DFT results

r2SCAN gives anti-ThCr2Si2-type BiGd$_2$O$_2$ (-1% biaxial strain in the (001) plane) a V/N of 20.6 Å3/atom.
r2SCAN predicts that VCsBr$_6$ (F-43m, no. 216) has a V/N of 37.4 Å3/atom.
HSEsol gives Sn$_2$Se (P6$_3$/mmc, no. 194) a V/N of 25.4 Å3/atom.
HSE06 predicts that Mn2Ti2CSi2 (I4/mmm) (remark: doubtful) has a V/N of 14.0 Å3/atom.
r2SCAN gives ZnAu$_5$ (P-62m, no. 189) a V/N of 17.2 Å3/atom.
Measurements on PuSi (Pnma) find a volume of 21.85 Å³/atom (diffraction). GAM predicts that PuSi (plutonium monosilicide) (Pm-3m, no. 221) has a V/N of 19.6 Å3/atom.
MACE-MPA-0 (machine-learned potential) predicts that VZr$_3$CN$_3$ (P4/mmm, no. 123) (remark: not the ground state) has a V/N of 11.6 Å3/atom.
GFN1-xTB (tight binding) gives PtRu$_9$ (P-6m2, no. 187) a V/N of 14.6 Å3/atom.
HSE06 gives Zn$_2$Cd$_2$SeTe$_3$ (Fmm2, no. 42) (C2 order) a V/N of 30.4 Å3/atom.
PBEsol gives Lu$_2$Ba$_2$O$_5$ (P4/mmm, no. 123) a V/N of 16.8 Å3/atom.
SG4 predicts that In4AlSb4As (R3m) has a V/N of 32.1 Å3/atom.
PET-OMat-S (machine-learned potential) predicts that AgScBaSe$_3$ (P2$_1$/m, no. 11) has a V/N of 26.5 Å3/atom.
PET-OMat-S (machine-learned potential) gives BaCuTiH6 (F-43m) a V/N of 12.7 Å3/atom.
HSE06 gives RuZr$_2$Si$_3$ (P6$_3$/mmc, no. 194) a V/N of 15.1 Å3/atom.
MACE-MPA-0 (machine-learned potential) gives Cu$_2$BaSe$_4$ (I4$_1$/a, no. 88) a V/N of 27.2 Å3/atom.
r2SCAN gives Pb$_2$ZnBeAs$_4$ (C2, no. 5) a V/N of 25.0 Å3/atom.